| crystal | space group | method | remark | B0 [GPa] | measured |
|---|---|---|---|---|---|
| Co5Cu | #8 | EAM (force field) | - | 177 | - |
| rock salt LiBr | - | LDA | - | 33 | bulk modulus 23.8 GPa (NaCl structure, 298 K, adiabatic) |
| BaYbPBr | #160 | PET-OMat-S (machine-learned potential) | doubtful: it relaxed to a cell whose proportions differ from the given one's by over 8% | 34 | - |
| TaNb3CN3 | Pmm2 | SevenNet-0 (machine-learned potential) | - | 306 | - |
| ordered W0.5Mo0.5Te2 | #187 | optB88-vdW | - | 37 | - |
| Hf3NbN4 | #12 | SevenNet-0 (machine-learned potential) | - | 306 | - |
| PdNiGeSi | #31 | MACE-MPA-0 (machine-learned potential) | - | 138 | - |
| ordered Sb2Se1.5S0.5Te | #6 | PET-OMat-S+D3(BJ) (machine-learned potential) | - | 32 | - |
| ordered W0.5Mo0.5Si2 | #12 | SevenNet-l3i5 (machine-learned potential) | - | 212 | - |
| A15 Mo3Al | Pm-3n | LDA | - | 248 | - |
| GaAlO3 | #161 | PBEsol | - | 230 | - |
| ScNbInC | #186 | PBE | - | 119 | - |
| Al12P10SbAs | Amm2 | PET-MAD-S 1.6 (machine-learned potential) | - | 75 | - |
| SnSi2Ge3 | P3m1 | MACE-MPA-0 (machine-learned potential) | - | 65 | - |
| ordered Na2ZnSn0.5Ge0.5O4 | #2 | MACE-MPA-0+D3(BJ) (machine-learned potential) | - | 110 | - |
| ordered Li0.5Na1.5O | #72 | MACE-MPA-0 (machine-learned potential) | - | 34 | - |
| RuIrZnSn | #99 | PET-MAD-S 1.6 (machine-learned potential) | - | 192 | - |
| Cd2PI | #156 | PBEsol | - | 28 | - |
| Ga4TeSeS2 | Pm | LDA | doubtful: it relaxed to a cell whose proportions differ from the given one's by over 8% | 28 | - |
| CoIr | #12 | MACE-MPA-0 (machine-learned potential) | - | 274 | - |
| SrCaBrCl3 | R3m | MACE-MPA-0 (machine-learned potential) | - | 34 | - |
| ordered MgZnSn0.5Si0.5O4 | #44 | PBEsol | - | 166 | - |
| Bi4PO4Cl | #12 | PBEsol | - | 62 | - |
| CdZnNF | #156 | PBEsol | - | 82 | - |
| InAlSO2 | #1 | MACE-MPA-0 (machine-learned potential) | - | 64 | - |
| ordered Hf0.5Zr0.5Ge0.5Si0.5O4 | #6 | SevenNet-l3i5+D3(BJ) (machine-learned potential) | - | 227 | - |
| ordered Pt3Li3ZnSn0.5Ge0.5 | #42 | PET-OMat-S (machine-learned potential) | - | 104 | - |
| antifluorite Mg2Si | - | PET-MAD-S 1.6 (machine-learned potential) | - | 61 | bulk modulus 55 GPa |
| MgCdZn2O4 | Pm | MACE-MPA-0+D3(BJ) (machine-learned potential) | - | 116 | - |
| TaSiC2 | #186 | PET-MAD-S 1.6 (machine-learned potential) | - | 209 | - |
| In2CTe | #160 | PET-MAD-S 1.6 (machine-learned potential) | - | 56 | - |
| PbCd2SeTe2 | #8 | PET-MAD-S 1.6 (machine-learned potential) | - | 31 | - |